Calculated properties

1. inverse spinel CuFe2O4 (space group Imma): B3LYP (remark: of the electrons alone, at long wavelengths) refractive index 2.47, birefringence 0.223
2. tetragonal spinel LiZnNbO4 (space group P4322): r2SCAN meta-GGA (remark: of the electrons alone, at long wavelengths) refractive index 2.05, birefringence 0.0447
3. barium chromate(V) (space group R-3m), geometry: r2SCAN+U: r²SCAN+U with independent particles and HSE06's gap, at long wavelengths refractive index 2.01, birefringence 0.0424
4. monoclinic lanthanum dititanate: revPBE+D3 (remark: of the electrons alone, at long wavelengths) refractive index 2.37, birefringence 0.129
5. zinc-blende cuprous bromide: r²SCAN+D3 (remark: of the electrons alone, at long wavelengths) refractive index 2.26, birefringence 0.000; vs experimental value: refractive index 2.116 (at 589 nm, 298 K)
6. chalcopyrite CdSiAs2 (space group I-42d), on the r2SCAN structure: r²SCAN with independent particles and HSE06's gap (remark: at long wavelengths) refractive index 3.27, birefringence 0.0207
7. dicalcium magnesium disilicate (space group P-42_1m): PBE0 (remark: of the electrons alone, at long wavelengths) refractive index 1.63, birefringence 0.00831; vs experimental value: refractive index 1.63 (akermanite, at 589 nm, single value for birefringent crystal), size of the birefringence 0.006 (åkermanite)
8. potassium chromate(VI) (space group Pnma): B3LYP (remark: of the electrons alone, at long wavelengths) refractive index 1.59, birefringence 0.00892; vs experimental value: refractive index 1.722 (tarapacaite, α, orthorhombic, single crystal, at 589 nm)
9. sodium bromate (space group P2_13): DFT-LDA (remark: of the electrons alone, at long wavelengths) refractive index 1.76, birefringence 0.000; vs experimental value: refractive index 1.617 (single crystal, at 589 nm, 298 K)
10. Ba9SrTi10O30 (space group P4): DFT (PBE) (remark: of the electrons alone, at long wavelengths) refractive index 2.41, birefringence 0.204
11. RTA (rubidium titanyl arsenate): revPBE (remark: of the electrons alone, at long wavelengths) refractive index 1.92, birefringence 0.0782; vs experimental value: refractive index 1.8476 (single crystal, at 532 nm, least principal value, 293 K), size of the birefringence 0.0782 (at 1064 nm)
12. zincospiroffite (Zn2Te3O8): HSEsol (remark: of the electrons alone, at long wavelengths) refractive index 1.97, birefringence 0.227
13. praseodymium calcium oxyborate (space group Cm): PBE0 (remark: of the electrons alone, at long wavelengths) refractive index 1.70, birefringence 0.0320
14. B1 barium selenide, r2SCAN-D4 optimized structure: r2SCAN meta-GGA (remark: of the electrons alone, at long wavelengths) refractive index 2.18, birefringence 0.000; vs experimental value: refractive index 2.289 (at 560 nm)
15. BaY2CuO5 (space group Pnma), on the r2SCAN structure: HSE06 hybrid DFT (remark: on the structure from r²SCAN, of the electrons alone, at long wavelengths) refractive index 2.04, birefringence 0.0532
16. zinc-blende GaAs (space group F-43m): DFT (PBEsol) (remark: of the electrons alone, at long wavelengths) refractive index 3.78, birefringence 0.000; vs experimental value: refractive index 3.6 (zincblende, single crystal, n0)
17. potassium metavanadate (space group Pbcm): revPBE+D3 (remark: of the electrons alone, at long wavelengths) refractive index 1.80, birefringence 0.159; vs experimental value: refractive index 1.901 (at 589 nm, greatest principal value), size of the birefringence 0.142
18. paraelectric antimony sulfide iodide (space group Pnma): PBE+D3 (remark: of the electrons alone, at long wavelengths) refractive index 3.31, birefringence 0.892; vs experimental value: SbSI (phase not stated): refractive index 3.63 (single crystal, at 633 nm, middle principal value)
19. scheelite-type strontium molybdate (space group I4_1/a): HSE06+D3 (remark: of the electrons alone, at long wavelengths) refractive index 1.83, birefringence 0.000563; vs experimental value: refractive index 1.91 (at 589 nm)
20. BaZnF4 (space group Cmc21), on the r2SCAN+D4 structure: r2SCAN meta-GGA (remark: of the electrons alone, at long wavelengths) refractive index 1.55, birefringence 0.0311; vs experimental value: refractive index 1.499 (at 1060 nm, least principal value)
21. perovskite potassium trifluorozincate (space group Pm-3m): RPBE (remark: of the electrons alone, at long wavelengths) refractive index 1.52, birefringence 0.000; vs experimental value: refractive index 1.53 (at 589 nm)
22. marshite (cuprous iodide): HSE06+D3 (remark: of the electrons alone, at long wavelengths) refractive index 2.27, birefringence 0.000; vs experimental value: refractive index 2.346 (at 589.3 nm)
23. chlorargyrite (silver(I) chloride): B3LYP (remark: of the electrons alone, at long wavelengths) refractive index 2.00, birefringence 0.000; vs experimental value: refractive index 1.98 (infrared window material)
24. LiGaO2 (space group Pna21): B3LYP (remark: of the electrons alone, at long wavelengths) refractive index 1.73, birefringence 0.0316; vs experimental value: refractive index 1.707 (single crystal, at 1600 nm, least principal value)